Calculations on ordered Ta$_{0.5}$Nb$_{0.5}$NiSi [Pmn2$_1$] (at 12 GPa) with GGA-PBEsol yield an atomic volume of 12.6 Å^3/atom.

With PET-OMat-S+D3(BJ) (machine-learned potential), we obtain for C6H6N2O2Te [P-1] (at 0.5 GPa) an atomic volume of 11.0 Å^3/atom.

Calculations on Rh2CoCuAl4 [R-3m] with HSE yield an atomic volume of 12.7 Å^3/atom.

Calculations on MgNbVO6 [Cm] with PET-OMat-S (machine-learned potential) yield an atomic volume of 12.3 Å^3/atom.

With r²SCAN+D3(BJ), we obtain for C$_7$H$_5$BrO$_2$ [P2$_1$] an atomic volume of 10.8 Å^3/atom.

With PET-OMAD-S+D3(BJ) (machine-learned potential), we obtain for C$_{12}$H$_{12}$N$_2$Te$_2$ [P$\bar{1}$] (at 3 GPa) an atomic volume of 9.1 Å^3/atom. When C12H12N2Te2 (P-1) at ambient pressure is measured, the volume is 11.63 Å³/atom (93 K, diffraction).

Calculations on ordered YAgHf$_{0.5}$Zr$_{0.5}$S$_4$ [C2/m] with r²SCAN yield an atomic volume of 23.5 Å^3/atom.

With r²SCAN+rVV10, we obtain for ReMoTe$_4$ [Pmmn] an atomic volume of 26.0 Å^3/atom.

Calculations on MgGeO3 [P4mm] with SevenNet-l3i5+D3(BJ) (machine-learned potential) yield an atomic volume of 11.5 Å^3/atom. When MgGeO3 (C2/c) is measured, the volume is 10.88 Å³/atom (293 K, diffraction).

Calculations on AgLaSeSO$_8$ [P3m1] (ε$_{biax}$ = -1.2% in the (0001) plane) with HSE yield an atomic volume of 15.8 Å^3/atom.

Calculations on Bi$_2$In$_3$Cu$_2$ [C2/m] with r²SCAN yield an atomic volume of 23.4 Å^3/atom.

Calculations on C18H18Cl2N2O2 [P-1] with PET-OMat-S+D3(BJ) (machine-learned potential) yield an atomic volume of 9.9 Å^3/atom. Experiment gives it a volume of 10.47 Å³/atom (295 K, diffraction).

With SevenNet-l3i5 (machine-learned potential), we obtain for Al$_2$NiRu$_4$Ta [R$\bar{3}$m] an atomic volume of 14.0 Å^3/atom.

With BEEF-vdW, we obtain for RuTa$_2$Ge$_2$ [P4/mbm] an atomic volume of 16.3 Å^3/atom.

With r²SCAN, we obtain for Ti$_4$MgCaO$_{10}$ [Amm2] (uniaxial [001] strain of -1%) an atomic volume of 13.8 Å^3/atom.

Calculations on Ni$_2$Pd$_2$CoMn [P2/m] (uniaxial [010] strain of -1.5%) with r²SCAN yield an atomic volume of 12.7 Å^3/atom.

Calculations on Tl$_4$Rh$_6$NbTi [Cmmm] with HSE yield an atomic volume of 16.9 Å^3/atom.

With WC, we obtain for ordered Na$_3$OCl$_{0.5}$Br$_{0.5}$ [Cmmm] an atomic volume of 18.7 Å^3/atom.

With r²SCAN, we obtain for Sn$_4$CuPd$_2$ [R$\bar{3}$m] an atomic volume of 20.8 Å^3/atom.

With DFT-LDA, we obtain for Re$_2$WS$_6$ [P$\bar{6}$m2] an atomic volume of 16.9 Å^3/atom.

Calculations on Au$_5$Mn$_2$ [C2/m] (treated as non-magnetic) with DFT-LDA yield an atomic volume of 15.5 Å^3/atom. In the lab, Au5Mn2 (C2/m) shows a volume of 16.67 Å³/atom (diffraction).

With r²SCAN, we obtain for RuScHf [Pmmm] an atomic volume of 18.7 Å^3/atom.

Calculations on alpha-cadmium phosphide with GGA-PBEsol yield an atomic volume of 23.2 Å^3/atom. In experiments on Cd3P2 (Pn-3m), the volume is 22.25 Å³/atom (diffraction).

Calculations on enargite-type copper selenophosphate with HSE yield an atomic volume of 20.8 Å^3/atom. In experiments on it, the volume is 20.45 Å³/atom (diffraction).

With HSE, we obtain for ordered Mg$_{1.5}$Zn$_{0.5}$GaPN$_4$ [P1] an atomic volume of 10.9 Å^3/atom.

Calculations on AlFeRu$_2$ [Fm$\bar{3}$m] with r²SCAN (remark: not the ground state) yield an atomic volume of 13.1 Å^3/atom.

Calculations on C$_6$N$_{12}$O$_{16}$ [P2$_1$/c] (at 1 GPa) with PET-OMAD-S+D3(BJ) (machine-learned potential) yield an atomic volume of 11.2 Å^3/atom. Measurements on C6N12O16 (P21/c) at ambient pressure find a volume of 12.14 Å³/atom (298 K, diffraction).

With PET-MAD-S 1.6+D3(BJ) (machine-learned potential), we obtain for ordered GaI$_{0.5}$Br$_{0.5}$ [C2/m] (ε$_{biax}$ = -2.4% in the (001) plane) an atomic volume of 33.1 Å^3/atom.

Calculations on NiAs-type SnAu (uniaxial [0001] strain of +0.75%) with GGA-PBEsol yield an atomic volume of 22.6 Å^3/atom. In the lab, unstrained SnAu (P63/mmc) shows a volume of 22.35 Å³/atom (diffraction).

Calculations on SnZnAg$_2$Se$_3$Te [Cm] with HSE12 yield an atomic volume of 27.8 Å^3/atom.

Calculations on Nb$_2$CaSe$_6$ [C2/m] with MS-B86bl yield an atomic volume of 28.9 Å^3/atom.

With r²SCAN+rVV10, we obtain for Sn$_6$H$_{18}$F$_2$N$_2$Pd [C2/m] an atomic volume of 15.2 Å^3/atom.